cubic GaAs | Tersoff (force field) | average volume per atom 22.6 Å³ per atom [observed: volume = 22.59 Å³/atom (diffraction)]
LaCr7O12 (space group C2/m, monoclinic) | PBE+U | average volume per atom 10.7 Å³ per atom
ordered GaP0.2As0.8 (space group R3m, rhombohedral) | r2SCAN | average volume per atom 22.2 Å³ per atom
TiO2 (space group P3_221, trigonal), -1.6% uniaxial strain parallel to [1-100] | r2SCAN | average volume per atom 19.7 Å³ per atom [observed: unstrained TiO2 (P42/mnm): volume = 10.41 Å³/atom (diffraction)]
W2MoO9 (space group Cmmm), +1.2% uniaxial strain along [010] | PBEsol | average volume per atom 15.2 Å³ per atom
PbS (space group P6_3/mmc, hexagonal), from an initial WZ structure | r²SCAN+rVV10 | average volume per atom 32.0 Å³ per atom [observed: PbS (Fm-3m): volume = 26.06 Å³/atom (250 K, diffraction)]
YScAl2N4 (space group R-3m) | PET-OMat-S (machine-learned potential) | average volume per atom 10.7 Å³ per atom
IrPdNi2Si4 (space group Pm), -1% biaxial strain in the (010) plane | PET-OMat-S (machine-learned potential) | average volume per atom 13.5 Å³ per atom
sinoite (Si2N2O), -2% uniaxial strain parallel to [100] | LDA | average volume per atom 11.7 Å³ per atom [observed: unstrained Si2N2O (Cmc21): volume = 11.76 Å³/atom (diffraction)]
monoclinic HfO2, P = 9 GPa | WC | average volume per atom 10.8 Å³ per atom [observed: HfO2 (P21/c) at ambient pressure: volume = 11.53 Å³/atom (diffraction)]
Bi2Se (space group I41/amd), +1% uniaxial strain along [001] | PET-MAD-S 1.6 (machine-learned potential) | average volume per atom 32.2 Å³ per atom
GeSi2N4 (space group Pm, monoclinic), +1.2% equibiaxial strain in (001) | GFN1-xTB (tight binding) | average volume per atom 12.0 Å³ per atom
PbZnSiS4 (space group R3m, rhombohedral), P = 1.5 GPa | PBE+D3(BJ) | average volume per atom 21.2 Å³ per atom
ordered GeZr0.5Ti0.5O3 (space group Fm-3m, cubic) | LAK | average volume per atom 13.0 Å³ per atom
CaMgMn2Bi4 (space group Pmm2, orthorhombic) | LDA | average volume per atom 24.8 Å³ per atom
SnPBr (space group P3m1, trigonal), P = 1 GPa | rVV10 | average volume per atom 26.7 Å³ per atom
CrNbCSi (space group R3m, rhombohedral), -1% equibiaxial strain in (0001) | PET-OMat-S (machine-learned potential) | average volume per atom 12.5 Å³ per atom
MnCoPd2 (space group Pmmm, orthorhombic), +1.2% equibiaxial strain in (100) | PET-OMat-S (machine-learned potential) | average volume per atom 14.3 Å³ per atom
ordered Ge0.75Sn0.25 (space group R3m, rhombohedral) | PBEsol | average volume per atom 26.3 Å³ per atom
ZrGeTe4 (space group Cmc2_1, orthorhombic) | PBE+D3(BJ) | average volume per atom 28.1 Å³ per atom [observed: volume = 29.04 Å³/atom (150 K, diffraction)]
InAlGa2Se6 (space group Cm) | PBEsol | average volume per atom 23.3 Å³ per atom
ordered Cs0.5Li0.5AuCl3 (space group I-4m2, tetragonal), P = 1.5 GPa | r2SCAN | average volume per atom 27.2 Å³ per atom
Ga3AlO6 (space group Cm), -1.5% biaxial strain in the (010) plane | PET-OMAD-S (machine-learned potential) | average volume per atom 10.1 Å³ per atom
Ta2O5 (space group Cmmm) | CHGNet 0.3.0 (machine-learned potential) | average volume per atom 14.1 Å³ per atom [observed: Ta2O5 (Pmmm): volume = 12.73 Å³/atom (diffraction)]